| crystal | symmetry | system | theory | remark | volume per atom [Å³ per atom] | experiment |
|---|---|---|---|---|---|---|
| InGaSb2 | P3m1 | +1% biaxial strain in the (0001) plane | rSCAN | - | 33 | - |
| ZrPt3Se8 | P2/m | - | PBE+D3(BJ) | - | 21 | - |
| wurtzite InAs | No. 186 | - | PW91 | - | 30 | InAs (F-43m): volume 27.79 Å³/atom (diffraction) |
| Mg2CdZn5O8 | Cm | -1% biaxial strain in the (001) plane | r²SCAN | - | 12 | - |
| hexagonal W$_{3}$MoS$_{8}$ | No. 187 | -1.5% biaxial strain in the (0001) plane | GFN1-xTB (tight binding) | - | 17 | - |
| In2TeSe | Cm | Cm order with 56% unlike pairs | PBE+D3(BJ) | - | 32 | - |
| trigonal SnGeSe$_{4}$ | No. 164 | - | PBE+D3(BJ) | - | 23 | - |
| Si | Ia-3 | at 1.5 GPa | PET-MAD-S 1.6 (machine-learned potential) | - | 18 | Si (Ia-3) at ambient pressure: volume 18.26 Å³/atom (diffraction) |
| rhombohedral Al$_{5}$PAs$_{2}$Sb$_{2}$ | No. 160 | - | LDA | - | 24 | - |
| monoclinic YSc$_{6}$AlN$_{8}$ | No. 12 | +0.8% uniaxial strain along [001] | PET-OMAD-S (machine-learned potential) | - | 11 | - |
| rhombohedral Al$_{2}$PAs | No. 160 | +3% uniaxial strain along [0001] | PET-OMAD-S (machine-learned potential) | - | 22 | - |
| quartz (SiO$_{2}$) | No. 152 | - | MACE-MPA-0 (machine-learned potential) | - | 13 | volume 12.56 Å³/atom (diffraction) |
| beta-GaN | - | at 4.5 GPa | PET-OMat-S (machine-learned potential) | - | 11 | GaN (P63mc) at ambient pressure: volume 11.52 Å³/atom (diffraction) |
| AgCuAl | Imm2 | - | MACE-MPA-0 (machine-learned potential) | doubtful | 15 | - |
| cubic SnZn$_{3}$Ti$_{4}$O$_{12}$ | No. 204 | - | MACE-MPA-0 (machine-learned potential) | - | 11 | - |
| Fe3Ni3O8 | Imm2 | -1.6% uniaxial strain along [001] | GGA-PBEsol | doubtful | 9 | - |
| cubic AlGe$_{2}$TaO$_{6}$ | No. 225 | at 8 GPa | PET-MAD-S 1.6 (machine-learned potential) | - | 11 | - |
| trigonal Hg$_{2}$STe | No. 156 | +1% uniaxial strain along [0001] | GGA-PBEsol | - | 30 | - |
| tetragonal Pb$_{2}$ZrHfO$_{6}$ | No. 107 | - | GGA-PBEsol | - | 14 | - |
| monoclinic HfZrCN | No. 6 | -1% uniaxial strain along [010] | GGA-PBEsol | - | 12 | - |
| tetragonal WSi2 | I4/mmm | -3.6% uniaxial strain along [001] | GGA-PBE | - | 13 | unstrained WSi2 (I4/mmm): volume 13.48 Å³/atom (diffraction) |
| α′-CoFe | - | - | GGA-PBE | doubtful: the cells may differ in a second way, such as a distortion that only some of them made, so their differences needn't come from the stated change | 12 | volume 11.66 Å³/atom (diffraction) |
| ZrOs2 | P63/mmc | - | SevenNet-0 (machine-learned potential) | - | 17 | volume 16.57 Å³/atom (diffraction) |
| delta-AuSn | P63/mmc | -1% uniaxial strain along [1-100] | PET-OMAD-S (machine-learned potential) | - | 22 | unstrained AuSn (P63/mmc): volume 22.35 Å³/atom (diffraction) |